Simulation summary

crystal	symmetry	case	functional	remark	result	experiment
Li₈OSe₃	Pm-3m	-	MACE-MPA-0 (machine-learned potential)	-	formation energy -1.30 eV/atom	-
MgO₂Zn	P-4m2	(110) in-plane biaxial strain of -1.6%	WC	-	hole mass (harmonic mean over directions) 0.730 m_e	-
O₂W	P6₃/mmc	-	r²SCAN+rVV10	-	volume 11.3 Å³/atom	O2W (P21/c): volume = 11.09 Å³/atom (diffraction)
C₂SiZr	P6₃mc	-	PW91	-	formation energy -0.06 eV/atom	-
MgHg5S6	Cm	-	DFT-r2SCAN	-	mean electron effective mass 0.06 m_e	-
B₆Y	Pm-3m	-	SevenNet-l3i5 (machine-learned potential)	without LO-TO splitting	highest zone-center phonon frequency 1360 cm-1	-
Ge₃Si₂Sn	Cm	ordered, space group Cm	DFT-PBE	-	formation energy 0.07 eV/atom	-
olivine FeLiO₄P	-	(001) in-plane biaxial strain of -1%	DFT-PBEsol	-	lattice constant a 10.13 Å; lattice constant b 5.905 Å; lattice constant c 4.712 Å; density 3.719 g/cm³; mean distance to the nearest neighbour 1.691 Å; shortest distance from Li to its first shell of neighbours 2.066 Å	FeLiO4P (olivine (triphylite), Pnma): a = 10.343, b = 6.018, c = 4.701 Å (300 K, Pnma setting, powder XRD, on the paper's own axes); unstrained FeLiO4P (olivine, Pnma): density = 3.6 g/cm³ (theoretical (X-ray) density)
wurtzite BeSe	P6₃mc	biaxially strained by +3% in the (0001) plane, cell otherwise fixed	GFN1-xTB (tight binding)	-	energy relative to the unstrained cell 20.81 meV/atom; mean in-plane stress, positive in tension 6.102 GPa	-
Pb₃Se₄Zn	P3m1	-	WC	-	mean electron effective mass 0.43 m_e	-
BaHf₂O₆Pb	Amm2	-	DFT (LDA)	-	calculated band gap 3.75 eV	-
Hf₃N₄Nb	Cmmm	-	PET-OMAD-S (machine-learned potential)	-	volume 11.2 Å³/atom	-
NiAs-type MoN	-	under uniaxial strain of +1% in the [1-100] direction	DFT (LDA)	-	calculated band gap 0.00 eV	unstrained MoN (P63mc): band gap = 0 eV (a metal, no gap)
VW	Cmmm	+2% biaxial strain in the (001) plane	revPBE	-	volume 15.3 Å³/atom	-
2H-AsGa	-	(0001) in-plane biaxial strain of -0.75%	PET-OMAD-S (machine-learned potential)	-	volume 22.4 Å³/atom	unstrained AsGa (F-43m): volume = 22.59 Å³/atom (diffraction)
MgN₂Sn	P3m1	-	DFT (LDA)	-	bulk modulus 126 GPa	-
HfN₃NbZr	I4mm	-	DFT-r2SCAN	doubtful: it includes the strain energy of another functional's geometry	formation energy -1.73 eV/atom	-
δ-GaSe	P63mc	-0.5% uniaxial strain along [11-20]	MACE-MPA-0+D3(BJ) (machine-learned potential)	-	energy relative to the unstrained cell 0.157 meV/atom; uniaxial stress, positive in tension -0.411 GPa	-
Al₃Co₆TaTi₂	Pmm2	-	optB86b-vdW	-	density of states within about 0.4 eV of the Fermi level 0.750 states/eV per atom; spin polarisation near the Fermi level -0.28 %; largest spin moment on one atom 0.190 μB	-
rhombohedral AgBiSe2	R-3m	-	WC	doubtful: the gap is so narrow that the bands may be crossed or inverted	calculated smallest direct gap 0.796 eV	-
Mg	I4/mmm	-	DFT-r2SCAN	doubtful	mean Fermi velocity 10.62 10⁵ m/s	-
Ga₂SSe	P6₃mc	(0001) in-plane biaxial strain of -0.5%	PBEsol+D3(BJ)	-	hole mass (harmonic mean over directions) 0.288 m_e; energy relative to the unstrained cell 0.559 meV/atom; mean in-plane stress, positive in tension -0.675 GPa	-
AgCl₅Na₄	Immm	uniaxially strained by -1.5% along [010], zero transverse strain	DFT-PBE	doubtful	hole mass (harmonic mean over directions) 1.562 m_e	-
Li₂Te	Fm-3m	external pressure of 4 GPa	PET-OMat-S+D3(BJ) (machine-learned potential)	-	volume 19.2 Å³/atom	Li2Te (Fm-3m) at ambient pressure: volume = 22.93 Å³/atom (diffraction)